DFT results

I7TeY3 (P3m1) | HSE06 hybrid DFT | calculated least direct gap 3.00 eV | calculated band gap with spin-orbit coupling 2.69 eV | calculated least direct gap with spin-orbit coupling 2.69 eV
CrVO4-type InO4P | r2SCAN meta-GGA | calculated least direct gap 3.75 eV
Ce6S14Si2Zn (P3) | HSE06 hybrid DFT | calculated least direct gap 2.84 eV [expt.: Ce6S14Si2Zn (hexagonal, P63): band gap 1.8 eV]
Mn4SiO4(TeO3)Cl2 (P21/m) | HSE06 hybrid DFT | calculated least direct gap 3.75 eV | calculated band gap with spin-orbit coupling 3.71 eV
C9H8N4 (P2_1) | HSE06 hybrid DFT | calculated least direct gap 2.99 eV | calculated band gap with spin-orbit coupling 2.86 eV
CaMoO6Sr2 (Pmmn) | HSE06 hybrid DFT | calculated least direct gap 3.51 eV | calculated band gap with spin-orbit coupling 3.40 eV [expt.: CaMoO6Sr2 (P21/c): band gap 2.7 eV (powder, diffuse reflectance), optical gap 2.7 eV (at room temperature, from the onset of optical absorption)]
Na3Ni5O10 (P-1) | r²SCAN+U | calculated least direct gap 0.77 eV
As4Ba3Si (Pnma) | HSE06 hybrid DFT | calculated least direct gap 1.74 eV | calculated band gap with spin-orbit coupling 1.60 eV
BiBrMgS2 (C2/m) | HSE06 hybrid DFT | calculated least direct gap 3.13 eV | calculated band gap with spin-orbit coupling 2.52 eV | calculated least direct gap with spin-orbit coupling 2.58 eV
B2LiNdO6Rb2 (Pbcm) | HSE06 hybrid DFT (remark: 4f levels left out) | calculated least direct gap 6.05 eV
Na3Ca2PuO6 (C2/m) | HSE06 hybrid DFT | calculated least direct gap 3.19 eV
SrAg2PbCl6 (R-3) | HSE06 hybrid DFT | calculated least direct gap 4.80 eV | calculated band gap with spin-orbit coupling 3.97 eV | calculated least direct gap with spin-orbit coupling 4.02 eV
C15H13Cl2NOS (P-1) | HSE06 hybrid DFT | calculated least direct gap 2.42 eV | calculated band gap with spin-orbit coupling 2.35 eV
Na3PaNb2N6 (C2/m) | r2SCAN meta-GGA | calculated least direct gap 1.68 eV | calculated band gap with spin-orbit coupling 1.48 eV
AlAsS4 (P-42c) | HSE06 hybrid DFT | calculated least direct gap 3.17 eV | calculated band gap with spin-orbit coupling 3.08 eV
Cl6Cs2Li2Sn (C2/m) | HSE06 hybrid DFT | calculated least direct gap 4.46 eV | calculated band gap with spin-orbit coupling 4.16 eV | calculated least direct gap with spin-orbit coupling 4.40 eV
MnSe3Ti (C2/m) | HSE06 hybrid DFT | calculated least direct gap 0.58 eV
Mg2Na3O6Tc (C2/m) | HSE06 hybrid DFT | calculated least direct gap 1.62 eV
CsF6LiPd (P312) | HSE06 hybrid DFT | calculated least direct gap 4.61 eV | calculated band gap with spin-orbit coupling 4.49 eV
Mg2HgCdS4 (I-42m) | GW (G₀W₀@r²SCAN) | calculated least direct gap 3.07 eV | quasiparticle weight at valence top 0.77 | quasiparticle weight at conduction bottom 0.80 | calculated band gap with spin-orbit coupling 3.06 eV | calculated least direct gap with spin-orbit coupling 3.06 eV
Cl6K2NaTl (P2_1/c) | HSE06 hybrid DFT | calculated least direct gap 3.70 eV | calculated band gap with spin-orbit coupling 3.63 eV | calculated least direct gap with spin-orbit coupling 3.69 eV
K5NbP4Sr (Cc) | HSE06 hybrid DFT | calculated least direct gap 2.01 eV | calculated band gap with spin-orbit coupling 1.96 eV
CoO4Rb3 (Imm2) | HSE06 hybrid DFT | calculated least direct gap 3.02 eV | calculated band gap with spin-orbit coupling 3.02 eV
BaFe2O14P4 (C2/c) | HSE06 hybrid DFT | calculated least direct gap 3.95 eV